DFT results

CoFe3Se4 (space group P-42m)
functional: r2SCAN meta-GGA
density: 5.10 g/cm³
energy above competing phases: 23 meV/atom
cohesive energy: 3.97 eV/atom

tetragonal MnCoP (space group P4/nmm, tetragonal)
functional: r2SCAN meta-GGA
volume: 12.1 Å³ per atom
experiment: MnCoP (Pnma): volume = 11.63 Å³/atom (diffraction)

orthorhombic Rb2Li14Pb3O14 (space group Immm, orthorhombic)
functional: HSE06 hybrid DFT
calculated least direct gap: 3.67 eV

As2PoTe2 (space group C2/m)
functional: r2SCAN+rVV10
mass that the first step takes up as O2: 7.8 %

tetragonal ScReF7 (space group I4mm, tetragonal)
functional: r2SCAN+rVV10
volume: 13.5 Å³ per atom

2H-NbSe2 (space group P63/mmc)
functional: r2SCAN+rVV10
density: 6.12 g/cm³
energy above competing phases: -47 meV/atom
cohesive energy: 5.04 eV/atom
states at Fermi level: 0.27 per eV per atom
experiment: density = 6.25 g/cm³

monoclinic Be2B2O5 (space group P21, monoclinic)
functional: r2SCAN meta-GGA
magnetic moment: 0.00 μB per atom

tetragonal MgZrIn3 (space group P4/mmm, tetragonal)
functional: r2SCAN meta-GGA
density: 6.94 g/cm³
energy above competing phases: 20 meV/atom
cohesive energy: 3.19 eV/atom
states at Fermi level: 0.44 per eV per atom